Experiment gives TlK (Cmce) a formation enthalpy of -13.5 kcal/mol (298 K).
Q: What does r2SCAN give for TlK (R32, no. 155)?
A: The ΔH_f is -0.13 eV/atom.

Task: estimate the r2SCAN+rVV10 result for KAg2BS3 (C2/c).
Answer: volume 20.7 Å³ per atom

Q: What does r2SCAN give for GeTe₂ (I4̄2d, no. 122)?
A: The ε_∞ (r2SCAN) is 10.28.

In experiments on BaCoO3 (hexagonal, chains of face-sharing CoO6 octahedra, P63/mmc), the ordered moment is 0.53 μB (for Co, neutron powder diffraction).
Task: estimate the r2SCAN+U result for BaCoO3 (Pm-3m).
Answer: largest atomic magnetic moment 2.58 Bohr magnetons, μ_0M_s 0.59 T, absolute spin polarisation at the Fermi level 23 % and E(lowest non-FM order) − E(FM) 11 meV per magnetic atom

Task: estimate the PBE result for Os₂TaTi (Cmmm, no. 65).
Answer: D_calc 16.32 g/cm3, atomization energy per atom 8.05 eV/atom and electronic DOS g(E_F) 0.56 per eV per atom

As measured, Na2Te (Fm-3m) has a volume of 32.42 Å³/atom (diffraction).
Task: estimate the r2SCANh result for Na2Te (Fm-3m).
Answer: volume 32.1 Å³ per atom

Q: What does r2SCAN give for Fe3Ge (Pm-3m)?
A: The shear modulus G is 74 GPa and the modulus of elasticity is 194 GPa.

Task: estimate the PBEsol result for Sr3MoO6 (P21/c).
Answer: ΔH_f -2.71 eV/atom

Task: estimate the r2SCAN+rVV10 result for Sb₄Te₃Se₃ (R3m, no. 160).
Answer: shear modulus G 20 GPa and modulus of elasticity 51 GPa

Q: What does r2SCAN+rVV10 give for Mn₂Hg₃S₃ (Cm, no. 8)?
A: The largest atomic magnetic moment is 3.97 Bohr magnetons, the μ_0M_s is 0.00 T, the absolute spin polarisation at the Fermi level is 0.0 % and the E(lowest non-FM order) − E(FM) is -33 meV per magnetic atom.

In the lab, Sb2O3 (Pccn) shows a volume of 16.56 Å³/atom (diffraction).
Task: estimate the r2SCAN result for Sb2O3 (Pccn).
Answer: volume 17.1 Å³ per atom

Q: What does PBE give for K2NaSbS3 (Cc)?
A: The D_calc is 2.61 g/cm3 and the atomization energy per atom is 3.04 eV/atom.